{"compound": "Hg2GeO4", "space_group": "Ccce", "method": "r2SCAN+rVV10", "average volume per atom [Å3/atom]": 13.5, "measured": "Hg2GeO4 (Fddd): volume = 14.35 Å³/atom (diffraction)"}
{"compound": "CaBeO2", "space_group": "I-42d", "method": "DFT-r2SCAN", "average volume per atom [Å3/atom]": 10.1}
{"compound": "Ba2AlNbO6", "space_group": "Fm-3m", "method": "DFT-r2SCAN", "average volume per atom [Å3/atom]": 12.7}
{"compound": "MgZn2N2", "space_group": "Pmma", "method": "DFT-r2SCAN", "average volume per atom [Å3/atom]": 11.8}